DFT results

- SnPbSi4Ge6 (space group Pm), -4.5% biaxial strain in the (010) plane, other dimensions held: LAK calculated smallest direct gap 0.319 eV
- Li2ThN2 (space group P-3): r2SCAN+rVV10 calculated smallest direct gap 2.741 eV
- epsilon-FeSi (space group #198): LDA (remark: doubtful: the gap is so narrow that the bands may be crossed or inverted) calculated smallest direct gap 0.143 eV [lab value: smallest direct gap = 0.08 eV (single crystal, 4.2 K, infrared reflectivity and THz spectroscopy)]
- Cd1 Mg1 O6 Sn2 (space group #146), +1% biaxial strain in the (0001) plane: PBE calculated smallest direct gap 1.603 eV
- Ge2 Hf1 O8 Zr1 (space group #12): PBE calculated smallest direct gap 2.186 eV
- Ga3 N1 P2 (space group #9): PBE calculated smallest direct gap 1.188 eV
- Al1 Ga2 In3 P6 (space group #8), +1% uniaxial strain along [100]: PBE0@PBE calculated smallest direct gap 2.269 eV
- cubic PbTiO3, started as Pmmm: PBE calculated smallest direct gap 1.649 eV
- Hf1 O2 Pb1 S1 (space group #123), at 5 GPa: rev-vdW-DF2 calculated smallest direct gap 1.464 eV
- Ag1 Au6 Rb1 S4 (space group #8), +2% uniaxial strain along [010]: HSE06@PBE calculated smallest direct gap 1.569 eV
- Ge1 Si11 (space group #25), +2% uniaxial strain along [010]: GW (G₀W₀@PBE) calculated smallest direct gap 0.855 eV
- Hf1 O6 Sn1 Sr2 (space group #87): PBEsol calculated smallest direct gap 4.494 eV
- La1 Nb2 O8 Y1 (space group #5), +2.25% shear strain between [001] and [010]: optB88-vdW calculated smallest direct gap 3.707 eV
- paraelectric LiNbO3 (space group #167): mBJ calculated smallest direct gap 3.542 eV [lab value: LiNbO3 (R3c): smallest direct gap = 3.9 eV (single crystal, 298 K, direct transition)]
- PbZnO2 (space group P4mm), at 6 GPa: revTPSS calculated smallest direct gap 1.169 eV
- Sn2HfTiO6 (space group P4/mmm): HSE06 calculated smallest direct gap 2.181 eV
- Al1 N5 Sc4 (space group #166), +1.8% shear strain between [11-20] and [0001]: PBEsol (remark: doubtful: the gap is so narrow that the bands may be crossed or inverted) calculated smallest direct gap 1.191 eV
- Ga1 N6 Sc5 (space group #123): HSE06 calculated smallest direct gap 1.070 eV
- N8 Si3 Ti3 (space group #6): PBEsol calculated smallest direct gap 1.986 eV
- In1 O6 Sr2 Ta1 (space group #123): r2SCAN calculated smallest direct gap 2.750 eV [lab value: In1 O6 Sr2 Ta1 (P21/c): band gap = 3.84 eV (powder, diffuse reflectance)]
- In3ScO6 (space group R3), +3% shear strain between [1-100] and [11-20]: HSE03 calculated smallest direct gap 3.330 eV
- rock-salt AgCl (space group Fm-3m): LDA calculated smallest direct gap 3.188 eV [lab value: smallest direct gap = 5.15 eV]
- I2 O6 Zn1 (space group #4), +0.75% biaxial strain in the (001) plane: PBE0@PBE calculated smallest direct gap 5.638 eV
- Br1 Ge1 N1, freestanding sheet, on the lattice of TiNBr: r2SCAN calculated smallest direct gap 1.726 eV
- Al2O3 (space group R-3): HSE06@PBE calculated smallest direct gap 7.489 eV [lab value: Al2O3 (α, R-3c): band gap = 8.7 eV (single crystal)]
- Sr2WO5 (space group Pnma): PBE0@PBE calculated smallest direct gap 5.258 eV [lab value: Sr2WO5 (Pna21): band gap = 4.0 eV (powder, UV-vis diffuse reflectance)]
- Al3 Ga1 N4 (space group #215): PBE0 calculated smallest direct gap 5.387 eV [lab value: Al0.75Ga0.25N (alloy, wurtzite, P63mc): band gap = 5.25 eV (film, 300 K, deep-UV photoluminescence)]
- Mg3 O4 Zn1 (space group #221), -4.5% uniaxial strain along [111]: HSE06@PBE calculated smallest direct gap 4.823 eV
- Mo4Se5Te3 (space group P3m1), +3.6% biaxial strain in the (0001) plane, other dimensions held: SCAN (remark: doubtful: the gap is so narrow that the bands may be crossed or inverted) calculated smallest direct gap 0.572 eV
- O3 Si1 Zn1 (space group #12): HSE06@PBE calculated smallest direct gap 4.552 eV
- Al1 Ga3 N2 P2 (space group #35): HSE06+D3(BJ) (remark: doubtful: the step to a band edge, which was taken from another method's bands, may not hold here) calculated smallest direct gap 0.428 eV
- Pb2ZrTiO6 (space group I4/m), +3% biaxial strain in the (001) plane: mBJ calculated smallest direct gap 2.844 eV